rhombohedral YInN2 (R-3m) | GGA-PBE (remark: doubtful) | average ε_∞: 9.964 | n_∞ (orientational average): 3.157
trigonal W2Mo2SSe7 (P3m1) | PBE0@PBE | calculated VBM–CBM gap: 1.74 eV
trigonal ScBP2 (P-3m1) | AM05 | average DOS within approximately ±0.2 eV of the Fermi level: 0.273 states/eV per atom
WSSe, two-dimensional structure, -1% biaxial strain in its plane | GGA-PBE (remark: doubtful) | EA: 3.97 eV
InGaAlSb3 (Imm2) | GGA-PBEsol | calculated VBM–CBM gap: 0.20 eV
rhombohedral Ni2AsI (R3m) | GGA-PBE | volume: 22.2 A^3/atom
Ga2PAs (P3m1), on the lattice of In2PAs | PBE0 | calculated VBM–CBM gap: 0.50 eV; vs measured: unstrained Ga2PAs (alloy, F-43m): band gap 2.0 eV (300 K)
tetragonal HfZrGe2O8 (I-4m2) | PBE0@PBE | calculated VBM–CBM gap: 6.59 eV
rhombohedral CuAlTe2 (R-3m) | GGA-PBE | volume: 22.8 A^3/atom
tetragonal NiSe (P42/mmc) | GGA-PBEsol | volume: 18.2 A^3/atom; vs measured: NiSe (P63/mmc): volume 15.55 Å³/atom (diffraction)
Sb (P63/mmc) | SCAN | average DOS within approximately ±0.2 eV of the Fermi level: 0.640 states/eV per atom | average v_F: 11.54 10⁵ m/s
tetragonal Fe3Co2Ni (P4/mmm) | PET-OMat-S (machine-learned potential) | lowest Γ-point phonon frequency excluding acoustic modes (imaginary reported as negative): 138.1 cm⁻¹
L10 FePt (P4/mmm) | LDA (VWN) (remark: doubtful: it includes the strain energy of another functional's geometry) | energy relative to the CsCl-type phase: -217.1 meV atom⁻¹
cubic Mo (Im-3m), at 20 GPa | TPSS | volume: 14.7 A^3/atom; vs measured: Mo (Im-3m) at ambient pressure: volume 15.59 Å³/atom (diffraction)
PtS2, two-dimensional structure | GGA-PBEsol | E_vac − E_VBM: 6.35 eV
tetragonal Ga4Sn3Pb (I-42m) | r2SCAN+SOC | average DOS within approximately ±0.2 eV of the Fermi level: 0.444 states/eV per atom